r²SCAN run on CrB2 (P63/mmc), (11-24) surface, no spin finished: work function = 4.15 eV; vs lab value: CrB2 (P6/mmm): work function 3.1 eV (thermionic emission)
r²SCAN run on PbMg2N (Cmcm, orthorhombic), (010)-oriented surface finished: work function = 4.29 eV
GGA-PBEsol run on Ru2NbTi (Fm-3m, cubic), (221)-oriented surface finished: work function = 4.12 eV
r²SCAN run on Ni3CuGe6 (I4/mmm), (100) surface, no spin finished: work function = 4.74 eV
r²SCAN run on HfGe2 (hafnium digermanide) (Fddd, orthorhombic), (111)-oriented surface finished: work function = 4.35 eV
r²SCAN+rVV10 run on 1T-tantalum(IV) sulfide, (0001)-oriented surface finished: work function = 5.20 eV; vs lab value: TaS2 (P-3m1): work function 5.2 eV
r²SCAN run on half-Heusler SnAuMg (F-43m, cubic), (110)-oriented surface finished: work function = 4.37 eV
r²SCAN run on Au4Ag3Pd5 (P-4m2, tetragonal), (113)-oriented surface finished: work function = 5.04 eV